Calculated properties

Q: What does the study of adsorption in HSE06 (starting from r²SCAN's structures) give for ilmenite-type zinc metagermanate (0001) (remark: at this coverage)?
A: The H adsorption energy (HSE06) is 1.33 eV.

Q: What does r²SCAN give for orthorhombic AlMn2Te4 (Pnma)?
A: The largest local moment is 4.40 Bohr magnetons, the volume magnetization μ0M is 0.52 T, the modulus of the electron spin polarization P(EF) is 100 % and the lowest energy among non-FM spin configurations, referenced to FM is 32 meV per magnetic atom.

Q: What does HSE give for orthorhombic lanthanum orthotantalate?
A: The calculated smallest direct band-gap energy Eg,dir is 5.19 eV, the calculated band gap with SOC is 4.99 eV, the mass per unit volume is 7.76 g/cc and the decomposition energy ΔEd (compound minus competing phases) is 7 meV/atom.

Task: estimate the r²SCAN result for Ac4Be3O9 (P21).
Answer: K0 102 GPa

Q: What does r²SCAN give for monoclinic GdCa6NaF16 (Cm)?
A: The cell volume per atom is 12.4 Å³ per atom.

Q: What does r²SCAN+rVV10 give for tetragonal TlInSe2 (I4/mcm)?
A: The formation enthalpy is -0.67 eV/atom.

Q: What does r²SCAN give for orthorhombic Ti3B2O (Cmmm)?
A: The cell volume per atom is 10.2 Å³ per atom.

Q: What does r²SCAN+rVV10 give for triclinic NbCuF8 (P-1)?
A: The largest local moment is 1.18 Bohr magnetons, the volume magnetization μ0M is 0.00 T and the lowest energy among non-FM spin configurations, referenced to FM is -110 meV per magnetic atom.

Q: What does r²SCAN give for tetragonal TaZr3N4 (P4/mmm)?
A: The calculated band-gap energy is 0.00 eV.

Q: What does r²SCAN+rVV10 give for Na2Se2 (P63/mmc)?
A: The formation enthalpy is -1.00 eV/atom.
Experimentally, it has a formation enthalpy of -193.9 kJ/mol for NaSe (reaction calorimetry in liquid ammonia).

Task: estimate the RPBE result for orthorhombic Rh2Ta (013) (Pnma).
Answer: hydrogen adsorption energy calculated with the RPBE functional -0.59 eV, sulfur adsorption energy calculated with the RPBE functional -2.32 eV and RPBE adsorption energy difference E_ads(H) − E_ads(S) 1.73 eV

Task: estimate the r²SCAN+U result for monoclinic Ni15Mg8CuO24 (Cm).
Answer: formation enthalpy -1.82 eV/atom

Q: What does r²SCAN give for V5Mn4FeCu2 (Pmma)?
A: The mass per unit volume is 7.07 g/cc, the decomposition energy ΔEd (compound minus competing phases) is 37 meV/atom, the E_coh per atom is 4.19 eV/atom and the Fermi-level density of states is 0.47 per eV per atom.

Task: estimate the HSE result for NaCa2ScSb2N6 (C2/m).
Answer: calculated band-gap energy 2.98 eV

Task: estimate the r²SCAN result for orthorhombic VNbO5 (Pnma).
Answer: G-modulus 31 GPa and Young's modulus of elasticity 79 GPa

Q: What does HSE give for rhombohedral AlSc7O12 (R-3)?
A: The cell volume per atom is 11.4 Å³ per atom.

Task: estimate the r²SCAN result for orthorhombic Y7LiGeSi7 (Pmmn) (ISPIN = 1).
Answer: formation enthalpy -0.82 eV/atom

Q: What does r²SCAN give for cubic Zn2Ni3B (P4132)?
A: The K0 is 196 GPa.

Task: estimate the r²SCAN+rVV10 result for K2Ba2O3 (R-3m).
Answer: calculated band-gap energy 2.83 eV

Task: estimate the r²SCAN result for tetragonal Be2GeSiN4 (I-42m).
Answer: K0 233 GPa

Q: What does HSE give for hexagonal ReN2H (P63mc)?
A: The calculated band-gap energy is 0.45 eV.

Q: What does r²SCAN give for chalcopyrite BeSiAs2?
A: The mass per unit volume is 4.10 g/cc, the decomposition energy ΔEd (compound minus competing phases) is -118 meV/atom and the E_coh per atom is 3.85 eV/atom.

Q: What does r²SCAN+U give for YVO3 (Pnma)?
A: The mass per unit volume is 5.53 g/cc and the decomposition energy ΔEd (compound minus competing phases) is -48 meV/atom.

Q: What does r²SCAN give for triclinic Bi3RuMg4Na4 (P-1)?
A: The G-modulus is 14 GPa and the Young's modulus of elasticity is 36 GPa.